Calculated properties

crystal & space group & system & functional & remark & result & experiment \\
\hline
Ni1 Rh1 Zn4 & I4/mmm & - & HSE06 & - & formation energy from the elements -0.31 eV atom⁻¹ & - \\
Ta2 Ti1 & I4/mmm & - & r²SCAN & - & min. optical phonon freq. at Γ (imag. as negative) 128.5 cm-1 & - \\
Sc2AsSe & C2/m & - & GGA-PBEsol & - & volume per atom 19.7 A^3/atom & - \\
MoP & P-6m2 & -1.5% biaxial strain in the (11-20) plane & PET-OMat-S (machine-learned potential) & - & strain energy 9.767 meV atom⁻¹; mean in-plane stress (negative in compression) -7.184 GPa & - \\
LaC$_{3}$O$_{6}$H$_{3}$ & R3m & - & HSE06 & doubtful: it includes the strain energy of another functional's geometry & formation energy from the elements -1.53 eV atom⁻¹ & - \\
Co4 Ir1 Ta1 & F-43m & - & RPA@PBEsol & doubtful: it includes the strain energy of another functional's geometry & formation energy from the elements -0.19 eV atom⁻¹ & - \\
Al2 C1 N1 Sc4 & P-3m1 & same cell size and shape as Sc$_{4}$Ga$_{2}$CN & LDA (VWN) & - & electronic density of states near the Fermi level (within about 0.2 eV) 0.650 states/eV per atom & - \\
LiAlS$_{2}$ (lithium aluminum disulfide) & R-3m & - & B1WC & - & computed bandgap energy 2.94 eV & - \\
1T-TaSe2 & P-3m1 & - & vdW-DF-cx & - & volume per atom 21.3 A^3/atom & TaSe2 (P63/mmc): volume 21.67 Å³/atom (diffraction) \\
Zn3InO4 & I-42m & - & SevenNet-0 (machine-learned potential) & - & Voigt–Reuss–Hill shear modulus 24.53 GPa; E$_{VRH}$ 68.59 GPa; C11 134.7 GPa; C12 102.0 GPa; C13 101.0 GPa; C33 132.7 GPa & - \\
B3 beryllium telluride & - & - & GGA-PBEsol & - & volume per atom 22.0 A^3/atom & - \\
Al1 As3 In3 Sb1 & Pmm2 & - & r²SCAN & without LO-TO splitting & highest Γ-point phonon frequency 336 cm-1 & - \\
Cs1 K1 Li1 Na1 Te2 & Pmm2 & - & vdW-DF2 & - & excess enthalpy over a mechanical mixture of P4mm CsKNa$_{2}$Te$_{2}$ and P4mm CsKLi$_{2}$Te$_{2}$ 16.41 meV atom⁻¹ & - \\
orthorhombic SiS2 & Ibam & -1.5% uniaxial strain along [100] & HSE06+D3 & - & cell parameter a 5.482 angstrom; unit-cell edge length b 10.26 angstrom; c-axis lattice parameter 5.534 angstrom; density 1.967 g/cm^3; ⟨d$_{NN}$⟩ 2.125 angstrom; minimum distance from S to its nearest neighbors 2.125 angstrom & SiS2 (Ibam): a = 5.564 Å (structure determination, on the paper's own axes); unstrained SiS2 (orthorhombic, Ibam): density 2.02 g/cm³ \\
Au2 In1 Mg3 & P4/mmm & - & GGA-PBEsol & - & B$_{0}$ 69 GPa & - \\
Ba2GeO4 & I4/mmm & - & PBEsol+D3 & - & min. optical phonon freq. at Γ (imag. as negative) 108.6 cm-1 & - \\
Br6 In1 Li2 Rb1 & R-3 & - & r²SCAN & - & average ε$_{∞}$ 2.828; polarization-averaged long-wavelength refractive index 1.682; signed birefringence (n$_{ε}$ − n$_{ω}$) -0.141 & - \\
F2 Mn2 O1 Sr2 Te2 & I4/mmm & - & SevenNet-l3i5 (machine-learned potential) & - & min. optical phonon freq. at Γ (imag. as negative) 64.23 cm-1 & - \\
NbIr3 & Pm-3m & +2.25% biaxial strain in the (001) plane, other dimensions held & SCAN & - & electronic density of states near the Fermi level (within about 0.2 eV) 0.350 states/eV per atom; average v$_{F}$ 6.299 10⁵ m/s; strain energy 35.85 meV atom⁻¹; mean in-plane stress (negative in compression) 16.95 GPa & - \\
PtGe (platinum monogermanide) & P3m1 & same cell size and shape as SnGe & BLYP & - & electronic density of states near the Fermi level (within about 0.2 eV) 1.027 states/eV per atom & - \\
Zr4CO3 & Pm-3m & - & TM & - & volume per atom 12.2 A^3/atom & - \\
Hg2 Pb1 S6 Sn3 & P-31m & - & LDA & - & volume per atom 22.5 A^3/atom & - \\
Al4 As3 P1 Si4 & Cm & - & GW (G0W0@r²SCAN) & - & computed bandgap energy 1.67 eV & - \\
β-gallium(III) oxide & C2/m & +1.2% (100) biaxial strain & GGA-PBEsol & - & volume per atom 10.7 A^3/atom & unstrained Ga2O3 (C2/m): volume 10.44 Å³/atom (273 K, diffraction) \\